ZrCoAs (F-43m) by PBE → ρ 7.506 g cm⁻³, mean nearest-neighbour distance 2.529 Å, a-axis lattice constant 5.840 Å, average nearest-neighbor distance at the 4-coordinate As site 2.529 Å
CoNiSi4 (cobalt nickel silicide) (P4/mmm, tetragonal), (001) plane strained biaxially by -3% by PBEsol → calculated band gap 0.00 eV
HfGeSi2O8 (P3m1, trigonal) by PET-OMAD-S (machine-learned potential) → volume 20.7 A^3/atom
HgTe (P63/mmc) by PBE → volume 37.8 A^3/atom; vs expt.: HgTe (F-43m): volume = 33.70 Å³/atom (diffraction)
ordered Cd0.8Hg0.2Se (Imm2, orthorhombic) by LDA → min. optical phonon freq. at Γ (imag. as negative) 20.80 1/cm
Ru2PS (Pmm2, orthorhombic) by LDA → volume 13.9 A^3/atom
Pb3Cd3STe5 (Pmmm) by r²SCAN → ΔEf -0.41 eV/atom
MoN (molybdenum nitride) (P6_3/mmc, hexagonal) by PBE → volume 10.1 A^3/atom; vs expt.: MoN (P63mc): volume = 10.01 Å³/atom (diffraction)
cubic TiBaO3 by PBE → Poisson's ratio from the Hill-averaged bulk and shear moduli 0.232, polycrystalline longitudinal sound velocity 7.151 km s⁻¹, S-wave velocity of the polycrystalline material 4.224 km s⁻¹, θD from the mean sound velocity 592.8 K; vs expt.: TiBaO3 (P4mm): Poisson's ratio = 0.31 (polycrystal), longitudinal speed of sound = 5.5 km/s, transverse speed of sound = 3.16 km/s (ceramic, poled, 90° cut to poling axis)
MgMnSeTe (Pm), -1% uniaxial strain along [001] by PBEsol → a-axis lattice constant 6.886 Å, lattice constant b 3.957 Å, cell parameter along the c axis 6.804 Å, ρ 5.431 g cm⁻³, mean nearest-neighbour distance 2.735 Å, minimum first-shell distance around Te 2.810 Å
LiMg6MnO8 (lithium magnesium manganese oxide) (P4/mmm, tetragonal), (100) plane strained biaxially by -2% by PET-OMat-S (machine-learned potential) → energy relative to the unstrained structure 7.063 meV/atom, mean in-plane stress σ∥ (positive = tensile) -6.244 GPa
Sr3SiSe (P3m1, trigonal) by MACE-MPA-0 (machine-learned potential) → min. optical phonon freq. at Γ (imag. as negative) 38.51 1/cm